Simulation summary

At the DFT-HSE06 level, AgCNS (Pnnm) (+1.5% biaxial strain in the (001) plane) shows an a-axis length of 7.309 Å, a unit cell dimension b of 11.66 Å, a length of lattice vector c of 4.236 Å, a crystal density of 3.054 g/cc, an avg. NN distance rNN of 1.547 Å and a minimum first-shell distance around C of 1.158 Å. When AgCNS (Pnnm) is measured, a = 7.043, b = 11.219, c = 4.083 Å (diffraction, on the paper's own axes). When unstrained AgCNS (C2/c) is measured, the density is 3.746 g/cm³.

According to DFT-r2SCAN, Pd3S2 (R32) has an a-axis length of 6.170 Å, a length of lattice vector c of 7.814 Å, a crystal density of 7.413 g/cc and an avg. NN distance rNN of 2.435 Å.